DFT results

[PBE+D3(BJ)] monoclinic Be2Br3Cl in Cm: volume per atom = 25.4 A^3/atom
[HSE06@PBE] (110)-oriented zinc-blende ZnS surface, 15.1 Å thick film: ionization energy = 6.86 eV; vs lab value: ionisation energy 7.5 eV ((110) face, photoemission)
[r2SCAN] trigonal GaAlAs2 in P3m1, lead substituting for aluminum (site 3 of 3), 1 of 12 replaced: unit-cell edge length a = 4.024 Å, c = 19.89 Å, mean dopant-site bond length (CN = 4) = 2.718 Å, atomic volume change ΔΩ/Ω0 = 1.849 %
[PBE] hexagonal Sc6CdIn in P-6m2, tungsten substituting for scandium (site 2 of 2), 1 of 18 replaced (remark: doubtful: it includes the strain energy of another functional's geometry): energy of substitution = 1.16 eV
[rev-vdW-DF2] monoclinic BiSb3Se6 in Cm, freestanding sheet, layer number N = 1: ionization energy = 5.74 eV
[MACE-MPA-0 (machine-learned potential)] Hf3NbS8 in P2/m, neutral Hf vacancy (site 1 of 3), 24-atom cell, from the pure elements (remark: doubtful: it includes the strain energy of another functional's geometry): ΔEf = 8.44 eV
[PBE] HfVSi4 in Amm2, (010) surface, 5.4 Å film: surface formation energy = 1.80 J/m^2
[vdW-DF-C09] Au3AgIn in P3m1, neutral In-on-Au antisite (next to 3 Ag, 6 Au and 2 In), 30-atom cell, from the pure elements (remark: doubtful: it includes the strain energy of another functional's geometry): ΔEf = -0.17 eV
[r2SCAN] rock-salt protactinium mononitride, neutral hydrogen interstitial defect, 32-atom simulation cell: maximum atomic displacement in the host lattice = 0.100 Å
[LDA] cubic GaAl3N4 in P-43m, selenium substituting for nitrogen, 1 of 16 replaced (remark: doubtful): total magnetic moment per cell = 0.000 Bohr magnetons, highest spin magnetic moment among all atomic sites = 0.000 Bohr magnetons
[SevenNet-0 (machine-learned potential)] KScHfSnO6 in Pm: volume per atom = 14.2 A^3/atom
[PBEsol] bcc columbium, tantalum at a substitutional site, 1 of 32 replaced (remark: doubtful): electronic density of states near the Fermi level (within about 0.4 eV) = 1.303 states/eV per atom
[PBEsol] shandite-type Rh3Pb2Se2, aluminum substituting for lead (6-fold site), 1 of 8 replaced: energy of substitution = -0.48 eV
[MACE-MPA-0 (machine-learned potential)] SnGePAs in Cm, neutral Ge vacancy, 36-atom cell, from the pure elements: ΔEf = 0.96 eV
[r²SCAN+SOC] TiNbRu4Al2 in R-3m, Hf substituting for Nb, 1 in 4: energy of substitution = -0.04 eV
[LDA] α-zirconium nitride iodide, freestanding sheet, layer number N = 1 (remark: doubtful): direction-averaged hole mass mh (harmonic mean) = 0.287 m_0